wolframite-type VInO4
functional: r2SCAN
remark: without LO-TO splitting
maximum zone-center phonon frequency (no LO-TO splitting): 827 1/cm
measured: VInO4 (Cmcm): highest zone-centre phonon 918 cm⁻¹ (Raman)

BaAgS2O8 (C2/m)
functional: r2SCAN
remark: without LO-TO splitting
maximum zone-center phonon frequency (no LO-TO splitting): 1298 1/cm

Ca2Ge7O16 (P-4b2)
functional: HSE06
remark: without LO-TO splitting
maximum zone-center phonon frequency (no LO-TO splitting): 891 1/cm

In2Ba3O6 (I4/mmm)
functional: r2SCANh
remark: without LO-TO splitting
maximum zone-center phonon frequency (no LO-TO splitting): 577 1/cm

Mo5SrO8 (P21/c)
functional: HSE06
remark: without LO-TO splitting
maximum zone-center phonon frequency (no LO-TO splitting): 768 1/cm

Li2CaGeO4 (I-42m)
functional: HSE06
remark: without LO-TO splitting
maximum zone-center phonon frequency (no LO-TO splitting): 745 1/cm

NbSbO5 (Cc)
functional: r2SCAN
remark: without LO-TO splitting
maximum zone-center phonon frequency (no LO-TO splitting): 970 1/cm

AlCaLiN2 (P21/c)
functional: r2SCANh
remark: without LO-TO splitting
maximum zone-center phonon frequency (no LO-TO splitting): 716 1/cm

chalcopyrite BeSiAs2
functional: HSEsol
remark: without LO-TO splitting
maximum zone-center phonon frequency (no LO-TO splitting): 575 1/cm

ScSmO3 (Pnma)
functional: PBE0
remark: without LO-TO splitting
maximum zone-center phonon frequency (no LO-TO splitting): 674 1/cm
measured: highest zone-centre phonon 665 cm⁻¹ (295 K, polarized Raman)

ReLa2O5 (I4/m)
functional: HSE06
remark: without LO-TO splitting
maximum zone-center phonon frequency (no LO-TO splitting): 791 1/cm

CdAlSbTe (Cc)
functional: HSEsol
remark: without LO-TO splitting
maximum zone-center phonon frequency (no LO-TO splitting): 338 1/cm

TlGdW2O8 (C2/c)
functional: r2SCAN+U
remark: without LO-TO splitting
maximum zone-center phonon frequency (no LO-TO splitting): 926 1/cm

weberite-type Na2Te2O7
functional: r2SCANh
remark: without LO-TO splitting
maximum zone-center phonon frequency (no LO-TO splitting): 874 1/cm

Sr3Ge2Sb4 (P21/c)
functional: r2SCAN+rVV10
remark: without LO-TO splitting
maximum zone-center phonon frequency (no LO-TO splitting): 251 1/cm

NdCu3S3 (P-31m)
functional: HSE06
remark: without LO-TO splitting
maximum zone-center phonon frequency (no LO-TO splitting): 328 1/cm

anhydrite III (CaSO4) (P6222)
functional: r2SCAN
remark: without LO-TO splitting
maximum zone-center phonon frequency (no LO-TO splitting): 1182 1/cm
measured: CaSO4 (Cmcm): highest zone-centre phonon 1160 cm⁻¹ (Raman)

HgSO4 (Pmn21)
functional: r2SCANh
remark: without LO-TO splitting
maximum zone-center phonon frequency (no LO-TO splitting): 1152 1/cm

NiMnSc2O6 (P21/c)
functional: r2SCAN+U
remark: without LO-TO splitting
maximum zone-center phonon frequency (no LO-TO splitting): 672 1/cm

monoclinic CaGe2O5
functional: r2SCANh
remark: without LO-TO splitting
maximum zone-center phonon frequency (no LO-TO splitting): 896 1/cm

V2Mg3O8 (Cmce)
functional: r2SCAN
remark: without LO-TO splitting
maximum zone-center phonon frequency (no LO-TO splitting): 926 1/cm

wurtzite-stannite Cu2CdGeS4 (Pmn21)
functional: r2SCANh
remark: without LO-TO splitting
maximum zone-center phonon frequency (no LO-TO splitting): 401 1/cm
measured: highest zone-centre phonon 388 cm⁻¹ (powder, 295 K, micro-Raman)

GaSb3O6 (Cc)
functional: r2SCANh
remark: without LO-TO splitting
maximum zone-center phonon frequency (no LO-TO splitting): 774 1/cm

CaGeO3 (I41/a)
functional: r2SCANh
remark: without LO-TO splitting
maximum zone-center phonon frequency (no LO-TO splitting): 838 1/cm

AlGeO3 (P-31m)
functional: HSE06
remark: without LO-TO splitting
maximum zone-center phonon frequency (no LO-TO splitting): 833 1/cm

Cd4ZnS5 (Cmc21)
functional: r2SCAN
remark: without LO-TO splitting
maximum zone-center phonon frequency (no LO-TO splitting): 311 1/cm

Nb3GaO9 (Pmc21)
functional: r2SCAN
remark: without LO-TO splitting
maximum zone-center phonon frequency (no LO-TO splitting): 991 1/cm

Mg3Al2N4 (C2/c)
functional: r2SCANh
remark: without LO-TO splitting
maximum zone-center phonon frequency (no LO-TO splitting): 810 1/cm

BaSr3Zr4O12 (Pm)
functional: r2SCAN
remark: without LO-TO splitting
maximum zone-center phonon frequency (no LO-TO splitting): 791 1/cm

W2Rb2O7 (P21/c)
functional: r2SCANh
remark: without LO-TO splitting
maximum zone-center phonon frequency (no LO-TO splitting): 932 1/cm

SbO5P (C2/c)
functional: r2SCAN+rVV10
remark: without LO-TO splitting
maximum zone-center phonon frequency (no LO-TO splitting): 1120 1/cm

AlFeCa2PO3 (P4/nmm)
functional: r2SCAN+U
remark: without LO-TO splitting
maximum zone-center phonon frequency (no LO-TO splitting): 762 1/cm